* Ta₄BiIn₃O₁₆ (P1, #1): PBEsol conduction-band effective mass 1.33 m₀
* MnCaF₆ (R3̄m, #166), constrained to the SrMnF₆ lattice: N12 minimum optical phonon frequency ω_min at the Γ point (imaginary modes negative) -109.9 cm⁻¹
* gallium sesquitelluride (P2₁/m, #11): r2SCAN calculated direct gap Eg,dir 0.187 eV
* Ti₂HfN (Cmmm, #65): r2SCAN D(E) averaged from about 0.2 eV below to about 0.2 eV above EF 0.408 states/eV per atom, Fermi-surface average of vF 3.798 10⁵ m/s, free-carrier plasma energy averaged over all directions 3.594 eV, product of resistivity and electron mean free path, averaged over directions 17.87 10⁻¹⁶ Ω m²
* BaHgSe2 (Amm2): EV93 conduction-band effective mass 0.47 m₀
* Zn₂Cd₂S₃Se (R3m, #160): PET-OMat-S+D3(BJ) (machine-learned potential) minimum optical phonon frequency ω_min at the Γ point (imaginary modes negative) 32.97 cm⁻¹
* VHfB₄ (Pmmm, #47), (1+1) SL: TPSS volume 8.9 Å3/atom
* Sr2Na2NiO2Se2 (I4/mmm): PBEsol net magnetic moment μ 0.10 μB/atom
* 3R-copper aluminum dioxide, +1% [0001] uniaxial strain: rigid-ion Morse (force field) volume 9.9 Å3/atom [measured: unstrained CuAlO2 (R-3m): volume 10.04 Å³/atom (diffraction)]
* Sr4Ga2Al (R-3m): r2SCAN basal-plane ρe-ph at room temperature 77.21 uOhm cm, c-axis ρe-ph at room temperature 98.05 uOhm cm, EPC constant λ 0.444, electronic mean free path ℓ at room temperature 4.098 nm
* PtZrTiSe₆ (P312, #149): rVV10 (remark: doubtful: the gap is so narrow that the bands may be inverted) conduction-band effective mass 1.13 m₀
* Ba2MgIn3 (Cm), at 0.5 GPa: PBEsol (remark: without LO-TO splitting) highest Γ-point phonon frequency 220 cm⁻¹
* V4Cu2CN (P-3m1): r2SCAN E_form -0.45 eV/atom
* GaAl₃Zn₄P₄O₄ (P1, #1): r2SCAN conduction-band effective mass 0.24 m₀
* calcium zirconium hexafluoride (C2/m, #12), constrained to the CaTiF₆ lattice: mBEEF calculated direct gap Eg,dir 7.800 eV
* Cd4SSeTe2 (I-42m): r2SCAN (remark: without LO-TO splitting) highest Γ-point phonon frequency 246 cm⁻¹
* AlB2-type chromium diboride: r²SCAN+SOC net magnetic moment μ 0.67 μB/atom
* Nb₂HfO₄ (I4₁/amd, #141): PET-OMat-S (machine-learned potential) (remark: doubtful: this method may have relaxed the cell to another structure than the given one) Hill-averaged shear modulus GH 46.26 GPa, Hill-averaged Young's modulus 128.2 GPa
* Mn₂BaSb₂O (P4/mmm, #123): HSE06 net magnetic moment μ 0.00 μB/atom
* GaCu₄Hf (F4̄3m, #216): MACE-MPA-0 (machine-learned potential) Hill-averaged shear modulus GH 37.80 GPa, Hill-averaged Young's modulus 103.1 GPa, elastic stiffness constant C11 157.0 GPa, elastic stiffness constant C12 110.9 GPa, elastic stiffness constant C44 52.72 GPa, VRH Poisson's ratio 0.364
* Al₄Ga₂N₃As₃ (Pmm2, #25): HSE06 (remark: doubtful) calculated direct gap Eg,dir 0.361 eV
* V₄NbZr (F4̄3m, #216), -1% [111] uniaxial strain: HSE06 calculated band-gap energy 0.00 eV
* Cd₂Pb₂S₃Se (R3̄m, #166), +3.6% [11̄00]/[0001] shear strain: LDA calculated direct gap Eg,dir 0.744 eV
* PdFe₄Nb (F4̄3m, #216): rev-vdW-DF2 E_form -0.16 eV/atom
* Cu₃SrO₄ (P4/mmm, #123): PBEsol net magnetic moment μ 0.08 μB/atom
* Pb₃GeO₆ (R3̄, #148): M11 calculated band-gap energy 5.62 eV
* BaLaAu2Sn2 (P-3m1): SevenNet-0 (machine-learned potential) Hill-averaged shear modulus GH 16.16 GPa, Hill-averaged Young's modulus 43.37 GPa, elastic stiffness constant C11 90.81 GPa, elastic stiffness constant C12 49.16 GPa, elastic stiffness constant C13 33.97 GPa, elastic stiffness constant C33 42.19 GPa
* TiZr₂HfO₈ (P4̄2m, #111), ε_biax = -1% in the (100) plane: RS-DDH calculated band-gap energy 5.40 eV
* PbCaBa₂Te₄ (P2/m, #10): SevenNet-l3i5 (machine-learned potential) volume 39.0 Å3/atom
* Al₂GaYN₄ (Cm, #8): LC-ωPBE calculated band-gap energy 8.72 eV
* barium triselenide (P4̄2₁m, #113), +2.4% [100] uniaxial strain: r2SCAN length of lattice vector c 4.267 Å, mass density 5.321 g/cm³, average nearest-neighbor distance ⟨dNN⟩ 2.628 Å, shortest Se–neighbor distance in the first coordination shell 2.383 Å, d_max from Se to its first coordination shell 2.383 Å, mean transverse normal strain -0.793 % [measured: unstrained BaSe3 (BaS3 type, P-421m): density 5.52 g/cm³ (X-ray powder diffraction); unstrained BaSe3 (P-421m): a = 7.287, c = 4.252 Å (single crystal, single-crystal X-ray diffraction)]
* Al₆AuBa (P4/mmm, #123): r2SCAN basal-plane ρe-ph at room temperature 13.71 uOhm cm, c-axis ρe-ph at room temperature 27.08 uOhm cm, EPC constant λ 0.265, electronic mean free path ℓ at room temperature 14.99 nm